{"compound": "CsIn3F6", "space_group": "Fm-3m", "system": "(331) surface", "method": "r²SCAN+rVV10", "surface formation energy [J m⁻²]": 0.1}
{"compound": "HgZn3S4(110) slab", "space_group": "P-43m", "method": "r²SCAN+rVV10", "surface formation energy [J m⁻²]": 0.6}
{"compound": "InSbSe", "space_group": "Pnma", "method": "r²SCAN+rVV10", "bulk modulus K [GPa]": 29}
{"compound": "NbVTcRu", "space_group": "F-43m", "method": "DFT-PBEsol", "magnetic moment [μ_B/atom]": 0.0}
{"compound": "W3TeO12", "space_group": "P1", "method": "r²SCAN+U", "magnetic moment [μ_B/atom]": 0.0}
{"compound": "SeO2", "space_group": "Pna21", "system": "(110) surface", "method": "r²SCAN+rVV10", "surface formation energy [J m⁻²]": 0.2}
{"compound": "MgBe3Te4", "space_group": "P-4m2", "method": "r²SCAN+rVV10", "magnetic moment [μ_B/atom]": 0.0}
{"compound": "Hf2TiPt3Zn3(130) slab", "space_group": "Cmcm", "method": "DFT-PBEsol", "WF [eV]": 4.3}
{"compound": "PdIn", "space_group": "P213", "method": "r²SCAN+rVV10", "volumetric mass density [g/cm3]": 10.43, "E_hull (compound itself excluded from the hull) [meV/atom]": -8, "cohesion energy [eV atom⁻¹]": 4.13, "Fermi-level density of states [per eV per atom]": 0.32}
{"compound": "Pt3Bi2Sb", "space_group": "Cmcm", "method": "r²SCAN+rVV10", "mean atomic volume [Å³/atom]": 22}
{"compound": "NiSi3P4", "space_group": "Cm", "method": "DFT-r2SCAN", "bulk modulus K [GPa]": 106}
{"compound": "NaGa4SiP3", "space_group": "Cm", "method": "DFT-r2SCAN", "volumetric mass density [g/cm3]": 3.88, "E_hull (compound itself excluded from the hull) [meV/atom]": 71, "cohesion energy [eV atom⁻¹]": 3.37, "Fermi-level density of states [per eV per atom]": 0.08}
{"compound": "YBiZrO5(10-11) slab", "space_group": "R3m", "method": "r²SCAN+rVV10", "surface formation energy [J m⁻²]": 0.7}
{"compound": "FePd", "space_group": "P4/nmm", "method": "DFT-PBEsol", "mean current spin polarization ⟨P⟩ (e-ph scattering only) [%]": 90, "max. current spin polarization P_max over all directions (e–ph scattering only) [%]": 97, "abs(mean current spin polarization), e–ph scattering only [%]": 90, "phonon-limited resistivity along the most conductive direction at 300 K [micro-ohm cm]": 3.05}
{"compound": "Pb4AsP3", "space_group": "P-1", "method": "r²SCAN+rVV10", "elastic shear modulus [GPa]": 16, "Young's modulus E [GPa]": 39}
{"compound": "Hf6O2N", "space_group": "P-31m", "method": "r²SCAN, intrinsic part, bands filled at 300 K", "r2SCAN SHC [ħ/e S/cm]": -466, "collinear spin Hall conductivity from r2SCAN with spins parallel to the spin current [ħ/e S/cm]": 98}
{"compound": "HfIr3H", "space_group": "Pm-3m", "method": "DFT-r2SCAN", "ΔEf [eV atom⁻¹]": -0.6}
{"compound": "ZnSb2", "space_group": "P43212", "method": "DFT-r2SCAN", "calculated minimum direct band gap [eV]": 0.53}
{"compound": "(NO)(PF6)", "space_group": "R3", "system": "(01-12) surface", "method": "r²SCAN+rVV10", "remark": "perhaps lowered by a distortion", "surface formation energy [J m⁻²]": 0.2}
{"compound": "Fe7Ga5Al19", "space_group": "R-3", "method": "DFT-r2SCAN", "ΔEf [eV atom⁻¹]": -0.1}
{"compound": "HgCdZn", "space_group": "C2/c", "method": "r²SCAN+rVV10", "magnetic moment [μ_B/atom]": 0.0}
{"compound": "PbLaGaTiO6", "space_group": "R3", "method": "r²SCANh", "clamped-ion dielectric permittivity ε(∞)": 5.49, "frequency of the lowest Γ-point optical mode [cm^-1]": 24, "maximum phonon frequency ω_max at Γ (with NAC) [cm^-1]": 782}
{"compound": "CsAgCuTaTe4", "space_group": "Pma2", "method": "DFT-HSE06", "calculated minimum direct band gap [eV]": 1.99, "calculated Eg^SOC [eV]": 1.67}
{"compound": "KNaNb2O6", "space_group": "R3", "experiment": "K0.5Na0.5NbO3 (alloy, Amm2): Young's modulus = 102 GPa (298 K, poled ceramic, constant field); KNaNb2O6 (alloy, Amm2): shear modulus = 47.2 GPa (resonant ultrasound spectroscopy)", "method": "DFT-r2SCAN", "elastic shear modulus [GPa]": 31, "Young's modulus E [GPa]": 84}
{"compound": "In3GaS4(10-1) slab", "space_group": "Pm", "method": "r²SCAN+rVV10", "remark": "perhaps lowered by a distortion", "surface formation energy [J m⁻²]": 0.6}
{"compound": "Sr2YBiO6", "space_group": "P21/c", "method": "DFT-r2SCAN", "(∂Eg/∂T)_V at T ≈ 300 K (fixed cell, r²SCAN phonons) [meV/K]": -0.868}
{"compound": "Al3Ge10P3", "space_group": "Pmm2", "method": "r²SCAN+rVV10", "volumetric mass density [g/cm3]": 4.28, "E_hull (compound itself excluded from the hull) [meV/atom]": 51, "cohesion energy [eV atom⁻¹]": 4.13}
{"compound": "LiC6", "space_group": "Cmmm", "experiment": "LiC6 (P6/mmm): resistivity = 3.97 μΩ cm (in the basal plane, 300 K, stage 1)", "method": "DFT-r2SCAN", "room-temperature resistivity [micro-ohm cm]": 6}
{"compound": "Zn5(CN2)4(OH)F(100) slab", "space_group": "Imm2", "method": "r²SCAN+rVV10", "surface formation energy [J m⁻²]": 0.6}
{"compound": "LuCu2ScO4", "space_group": "P-3m1", "method": "r²SCAN+U", "bulk modulus K [GPa]": 139}
{"compound": "Ta16B15", "space_group": "C2", "method": "DFT-r2SCAN", "bulk modulus K [GPa]": 291}
{"compound": "CoScTe", "space_group": "F-43m", "method": "DFT-PBEsol", "bulk modulus K [GPa]": 125}